Calculated properties

| formula | symmetry | case | method | remark | result | measured |
|---|---|---|---|---|---|---|
| ZrSiC2 | R3m | (0001) in-plane biaxial strain of +1.5% | PBE | - | out-of-plane strain ε_⊥ for the (0001) orientation -0.785 % | - |
| Ti2WSi2Ge4 | C2 | +2.4% uniaxial deformation along [010] | MS2 | - | calculated band gap 0.00 eV | - |
| NaCaLaBr6 | P312 | - | AM05 | - | average volume per atom 33.0 Å³ per atom | - |
| Li2AuCl3 | P-3m1 | - | PET-MAD-S 1.6 (machine-learned potential) | - | formation energy per atom -1.34 eV atom⁻¹ | - |
| cubic zinc telluride | - | - | MS2 | without LO-TO splitting | maximum zone-center phonon frequency (no LO-TO splitting) 182 cm⁻¹ | highest zone-centre phonon = 177 cm⁻¹ (zinc blende, single crystal, 300 K, off-resonance Raman) |
| RuCoB2 | I-4m2 | - | PET-OMat-S (machine-learned potential) | - | bulk modulus K 268 GPa | - |
| SnGe6Pb | P3m1 | (0001) in-plane biaxial strain of +0.75% | SevenNet-0 (machine-learned potential) | - | average volume per atom 28.1 Å³ per atom | - |
| β-GaS | P63/mmc | -1.5% biaxial strain in the (0001) plane | HSE06@PBE | - | calculated direct gap E_g,dir 2.951 eV | unstrained GaS (P63/mmc): smallest direct gap = 2.79 eV (powder, diffuse reflectance) |